Calculated properties

LiCuVO4 in Imma
functional: PBE
remark: of the electrons alone, at long wavelengths
optical index n: 2.57
birefringence δ: 0.698

B3Ca4O10Pr in Cm
functional: HSE06+D3
a-axis lattice constant: 8.077 angstrom
b: 15.883 angstrom
c lattice constant: 3.585 angstrom
beta: 101.36 deg
experiment: a = 8.135, b = 16.067, c = 3.602 Å (295 K, powder XRD, on the paper's own axes)

spinel Sn3N4 in Fd-3m
functional: revPBE+D3
heat of formation: 0.13 eV per atom

cubic SrTiO3 in Pm-3m
functional: r2SCAN+rVV10
highest zone-centre mode frequency (LO/TO splitting included): 785 cm⁻¹

AsNaS2 in P2_1/c, on the r2SCAN structure
functional: CAM-B3LYP
theoretical smallest direct gap: 4.64 eV
experiment: band gap 2.23 eV

gamma-CuTi-type AgTi
functional: r²SCAN
a-axis lattice constant: 2.901 angstrom
c lattice constant: 8.172 angstrom
experiment: a = 4.11 Å (tP4)

FeO3Tb in Pnma
functional: revPBE+D3
remark: in its own antiferromagnetic order; 4f moments left out
net magnetic moment μ: 0.00 Bohr magnetons per atom

trirutile O6Ta2Zn
functional: RPBE
remark: of the electrons alone, at long wavelengths
optical index n: 2.35
birefringence δ: 0.0767